{"compound": "AlGa2InP4", "space_group": "Cm", "system": "+1.5% shear strain between [010] and [001]", "method": "GGA-PBEsol", "E_strain [meV atom⁻¹]": 0.663, "tangential stress [GPa]": 0.662}
{"compound": "wurtzite SiGe", "space_group": "P63mc", "system": "-1% uniaxial strain along [1-100]", "method": "DFT-LDA", "remark": "without LO-TO splitting", "highest-frequency Γ mode without LO–TO splitting [cm^-1]": 417, "expt.": "Si0.5Ge0.5 (diamond-type random alloy, Fd-3m): highest zone-centre phonon = 490 cm⁻¹ (film, 300 K, Raman scattering)"}
{"compound": "BiGe2SbTe5", "space_group": "P3m1", "method": "DFT-LDA", "enthalpy of formation [eV atom⁻¹]": -0.1}
{"compound": "Al2GaN3", "space_group": "Cm", "system": "Cm order with 50% unlike pairs", "method": "GGA-PBEsol", "relative energy taking the Cm atomic ordering with 44% unlike-species pairs as zero [meV atom⁻¹]": -1.630}
{"compound": "chalcopyrite As2CdSn", "space_group": "I-42d", "method": "r²SCAN", "elastic tensor component C44 [GPa]": 35.06, "VRH Poisson's ratio": 0.299, "longitudinal wave speed cL in a polycrystal [km/s]": 4.007, "polycrystalline transverse sound velocity [km/s]": 2.147, "θD from the mean sound velocity [K]": 234.2, "expt.": "transverse speed of sound = 2.06 km/s, Debye temperature = 234 K (chalcopyrite, calorimetric, 0 K value, low-temperature specific heat)"}
{"compound": "S3SiZn", "space_group": "Cc", "method": "SevenNet-l3i5 (machine-learned potential)", "mean atomic volume [Å3/atom]": 22}
{"compound": "Al7BaGeSr", "space_group": "P4mm", "system": "+1% biaxial strain in the (001) plane", "method": "PW91", "average DOS within approximately ±0.2 eV of the Fermi level [states/eV per atom]": 0.335}
{"compound": "paraelectric LiNbO3", "space_group": "R-3c", "method": "PET-OMAD-S (machine-learned potential)", "mean atomic volume [Å3/atom]": 11, "expt.": "volume = 10.29 Å³/atom (diffraction)"}